DFT (r2SCAN) run on CuF3 (I4/mcm, no. 140) finished: calculated minimum direct energy gap = 1.69 eV
HSEsol run on chalcopyrite CuAlSe2 (I-42d) finished: calculated minimum direct energy gap = 2.29 eV, mass per unit volume = 4.85 g/cm^3, ΔE vs. competing phases = -79 meV/atom [experiment: band gap = 2.65 eV, density = 4.7 g/cm³ (chalcopyrite)]
hybrid DFT (HSE06) run on NaCu4GaO4 (I4_1/a, no. 88) finished: calculated minimum direct energy gap = 2.90 eV
hybrid DFT (HSE06) run on NaTl3F6 (Fm-3m) finished: calculated minimum direct energy gap = 4.87 eV
hybrid DFT (HSE06) run on Rb2CuTaSe4 (C2, no. 5) finished: calculated minimum direct energy gap = 2.82 eV
hybrid DFT (HSE06) run on Cs3AcF6 (R-3, no. 148) finished: calculated minimum direct energy gap = 7.34 eV
hybrid DFT (HSE06) run on CsPb2BrF4 (P4/mmm, no. 123) finished: calculated minimum direct energy gap = 3.98 eV
r2SCAN+U run on MnPdF6 (I4/m, no. 87) finished: calculated minimum direct energy gap = 1.71 eV
hybrid DFT (HSE06) run on CaTeO4 (Pbcn, no. 60) finished: calculated minimum direct energy gap = 4.36 eV
DFT (r2SCAN) run on BaB2O4 (Pnnm, no. 58) finished: calculated minimum direct energy gap = 5.50 eV
hybrid DFT (HSE06) run on AgBiSBr2 (Cmcm, no. 63) finished: calculated minimum direct energy gap = 1.35 eV
hybrid DFT (HSE06) run on KAuBr3 (I4/mmm, no. 139) finished: calculated minimum direct energy gap = 0.54 eV
hybrid DFT (HSE06) run on Li2FeN2 (Ibam, no. 72) finished: calculated minimum direct energy gap = 1.72 eV
hybrid DFT (HSE06) run on NiIBr (P63mc) finished: calculated minimum direct energy gap = 2.68 eV
r2SCAN+U run on Ba2CaCuCr2F14 (C2/c) finished: calculated minimum direct energy gap = 1.67 eV
r2SCAN+rVV10 run on Tl3PdBr5 (Immm) finished: calculated minimum direct energy gap = 0.79 eV
hybrid DFT (HSE06) run on Li2Pt3S4 (Immm, no. 71) finished: calculated minimum direct energy gap = 1.78 eV
hybrid DFT (HSE06) run on AgScSe2 (P2_12_12_1, no. 19) finished: calculated minimum direct energy gap = 1.60 eV
hybrid DFT (HSE06) run on antifluorite Na2O finished: calculated minimum direct energy gap = 3.50 eV
hybrid DFT (HSE06) run on Ba2PbSe4 (P2_1/m, no. 11) finished: calculated minimum direct energy gap = 1.27 eV
DFT-PBE run on MgVO3 (Cmcm) finished: calculated minimum direct energy gap = 1.19 eV
DFT-PBE run on Li3Sb (Fm-3m) finished: calculated minimum direct energy gap = 2.30 eV [experiment: Li3Sb (Fm-3m): smallest direct gap = 3.1 eV (film, optical)]
r2SCAN+U run on Bi2ZnTiO6 (I4mm, no. 107) finished: calculated minimum direct energy gap = 2.95 eV
hybrid DFT (HSE06) run on GeOS (R-3, no. 148) finished: calculated minimum direct energy gap = 4.10 eV
hybrid DFT (HSE06) run on monoclinic double perovskite Sr2YNbO6 finished: calculated minimum direct energy gap = 4.92 eV [experiment: band gap = 3.9 eV (powder, diffuse reflectance)]
hybrid DFT (HSE06) run on CaAl2Si2-type BaCd2As2 (P-3m1, no. 164) finished: calculated minimum direct energy gap = 0.92 eV, mass per unit volume = 6.14 g/cm^3 [experiment: band gap = 0.73 eV (powder, photoluminescence)]
hybrid DFT (HSE06) run on CaS2O6 (R-3, no. 148) finished: calculated minimum direct energy gap = 7.07 eV
DFT (r2SCAN) run on AcPaO4 (C2/c, no. 15) finished: calculated minimum direct energy gap = 3.45 eV
hybrid DFT (HSE06) run on Li4IrO4 (Pmmm, no. 47) finished: calculated minimum direct energy gap = 1.55 eV, mass per unit volume = 4.94 g/cm^3
hybrid DFT (HSE06) run on BeSiO3 (Ama2, no. 40) finished: calculated minimum direct energy gap = 6.99 eV
hybrid DFT (HSE06) run on AlOCl (Pmmn, no. 59) finished: calculated minimum direct energy gap = 7.48 eV, mass per unit volume = 2.60 g/cm^3, ΔE vs. competing phases = -4 meV/atom [experiment: density = 2.6 g/cm³ (powder, X-ray density, X-ray diffraction)]
hybrid DFT (HSE06) run on YScSe3 (Pnma, no. 62) finished: calculated minimum direct energy gap = 2.37 eV